Within r2SCAN, orthorhombic SmAsTe (space group Pnma, no. 62) is found to have a density of 7.34 g/cm³ and an energy above competing phases of -62 meV/atom. Within PBE, orthorhombic Na2LiBr3 (space group Cmc21, no. 36) is found to have a net moment of 0.00 μB per atom. Within r²SCAN+U, monoclinic CuVF7 (space group C2/m, no. 12) is found to have a volume of 11.7 Å³ per atom. inverse spinel CoFe2O4 (space group Imma, no. 74) was studied in r2SCAN, where its energy of formation equals -1.54 eV per atom. In experiments on CoFe2O4 (Fd-3m), the formation enthalpy is -1089 kJ/mol, or -1.612 eV/atom (298 K, Kubaschewski's thermochemical tables). trigonal PbGeTeO6 (space group P312, no. 149) was studied in HSE06, where its net moment equals 0.00 μB per atom. Within HSE06, tetragonal Hg2SnSe4 (space group I-4, no. 82) is found to have a calculated band gap of 1.04 eV. Na2BeSiO4 (space group C2221) was studied in r2SCAN, where its density equals 2.86 g/cm³, its energy above competing phases equals 13 meV/atom and its cohesive energy equals 5.41 eV/atom. Sc6NiSnTe (space group P-6) was studied in PBE, where its volume equals 22.0 Å³ per atom. Within r2SCAN, BiGaIrO6 (space group P312) is found to have a calculated least direct gap of 0.15 eV. monoclinic BP4S3Br3 (space group P21/m, no. 11) was studied in r²SCAN+D4, where its density equals 2.77 g/cm³ and its energy above competing phases equals 11 meV/atom. cubic NpOs2 (space group Fd-3m, no. 227) was studied in r2SCAN, where its volume equals 18.0 Å³ per atom. In experiments on it, the volume is 17.78 Å³/atom (diffraction). orthorhombic RbNaGa2Te4 (space group C222, no. 21) was studied in HSEsol, where its calculated band gap equals 0.99 eV. orthorhombic Rb2TiTeS2 (space group Cmcm, no. 63) was studied in DD-r²SCANH with spin-orbit coupling, where its calculated band gap equals 2.08 eV. Within r2SCAN, Th2Sb (space group I4/mmm) is found to have a density of 10.55 g/cm³, an energy above competing phases of -8 meV/atom, a cohesive energy of 5.55 eV/atom and a states at Fermi level of 0.72 per eV per atom. hexagonal LiRaBi (space group P63/mmc, no. 194) was studied in r²SCAN+rVV10, where its volume equals 35.4 Å³ per atom. rhombohedral V3SnGeSe2 (space group R-3m, no. 166) was studied in a learned potential, on a structure that the potential relaxed and DFT didn't, where its volume by a learned potential, on a structure that it relaxed and DFT didn't equals 17.40 Å³ per atom, its formation energy by a learned potential, on a structure that it relaxed and DFT didn't equals -0.425 eV per atom and its energy above rivals by a learned potential, on a structure that it relaxed and DFT didn't equals 172 meV per atom. Within CAM-B3LYP, rhombohedral SrCaF4 (space group R-3m, no. 166) is found to have a calculated band gap by CAM-B3LYP of 12.15 eV. (SO2)(Cl2)2 (space group Fdd2) was studied in r²SCAN+D4, where its density equals 1.95 g/cm³ and its energy above competing phases equals 137 meV/atom. filled skutterudite BaRu4Sb12 (no spin) was studied in r2SCAN, where its energy of formation equals -0.39 eV per atom. Within r2SCAN, CsRh4Zn2Ge2 (space group P4/mmm) is found to have an energy of formation of -0.38 eV per atom. ferroelectric alpha-K2ZnBr4 was studied in HSEsol, where its energy of formation equals -1.54 eV per atom. Within PBE, rhombohedral Lu3O4F (space group R-3m, no. 166) is found to have a calculated band gap of 3.58 eV. Cs3Tl2In (space group I4/mmm) was studied in PBE, where its density equals 4.88 g/cm³, its energy above competing phases equals 11 meV/atom and its cohesive energy equals 1.54 eV/atom. Within the learned potential PET-MAD, at its own relaxed structure and not DFT's, Hf4HgF2 (space group P-3m1) is found to have a volume in a learned potential, at its own relaxed structure of 18.76 Å³ per atom, a formation energy in a learned potential, at its own relaxed structures of -1.420 eV per atom and an energy above rivals in a learned potential, at its own relaxed structures of 108 meV per atom. Within r2SCAN, trigonal K2SnF6 (space group P-3m1, no. 164) is found to have a density of 3.76 g/cm³, an energy above competing phases of -68 meV/atom and a cohesive energy of 4.13 eV/atom. elpasolite K2NaFeF6 was studied in r²SCAN+U, where its largest atomic moment equals 4.09 μB, its magnetisation equals 0.00 T and its lead of parallel spins over the best other order equals -0.7 meV per magnetic atom. trigonal LiNi2Al3 (space group P-3m1, no. 164) was studied in PBE, where its density equals 4.55 g/cm³, its energy above competing phases equals 6 meV/atom, its cohesive energy equals 4.10 eV/atom and its states at Fermi level equals 0.29 per eV per atom. Within r2SCAN, Ti8NbN (space group Cmcm) is found to have a net moment of 0.00 μB per atom. Within r²SCANh, monoclinic LiVSi2O6 (space group C2/c, no. 15) is found to have a volume of 10.3 Å³ per atom. As measured, it has a volume of 10.33 Å³/atom (diffraction). Within r²SCAN+U, triclinic NaFe2Mo3O12 (space group P-1, no. 2) is found to have a largest atomic moment of 4.02 μB, a magnetisation of 0.00 T and a lead of parallel spins over the best other order of -2 meV per magnetic atom. orthorhombic CsAuP (space group Cmce, no. 64) was studied in r²SCAN+rVV10, where its energy of formation equals -0.59 eV per atom. rhombohedral Sr5Ca2Al7 (space group R-3m, no. 166) was studied in r2SCAN, where its energy of formation equals -0.22 eV per atom.